DFT results

| Crystal | Space group | Case | Method | Remark | Result | expt. |
|---|---|---|---|---|---|---|
| Zr₂CuP₂ | P6₃/mmc, no. 194 | - | PBEsol | - | elastic constant C33 190.2 GPa; elastic constant C44 102.9 GPa; maximum phonon frequency at Γ (simulation cell) 414.1 cm⁻¹; isotropic Poisson ratio (VRH) 0.288; polycrystalline P-wave velocity 6.372 km s⁻¹; S-wave velocity of the polycrystalline material 3.477 km s⁻¹ | - |
| MoWPt₄ | Pmmm, no. 47 | superlattice, 1/1 stacking | revTPSS | - | N(E) within ~0.4 eV of E_F 0.559 states/eV per atom | - |
| MgMnW2O8 | P2 | 1 + 1 superlattice | HSE06 | not the ground state | average volume per atom 11 Å^3/atom | - |
| t-zirconium dioxide | - | - | PBEsol | - | B_0 191 GPa | ZrO2 (P21/c): bulk modulus = 187 GPa (single crystal, average of single-crystal elastic constants from Brillouin scattering) |